Comparing methods with experiment: lattice constant c

TbZrSb (I4/mmm). Calculations give 16.51 Å with DFT (PBEsol). In the lab it is 16.38 Å (powder X-ray diffraction).

Bi4Se3 (R-3m). Calculations give 39.49 Å with DFT (PBEsol). In the lab it is 40 Å (hexagonal axes, R-3m, single crystal, X-ray diffraction).

K2ReF6 (P-3m1). Calculations give 4.547 Å with DFT (PBEsol). Measurements give 4.611 Å (diffraction) and 4.6 Å (trigonal).

HgIn2Te4 (I-42m). Calculations give 12.82 Å with PBE0, 12.84 Å with HSE06 hybrid DFT, 12.49 Å with DFT (PBEsol), 12.38 Å with DFT-LDA and 12.83 Å with r2SCAN meta-GGA. In the lab it is 12.37 Å (defect stannite).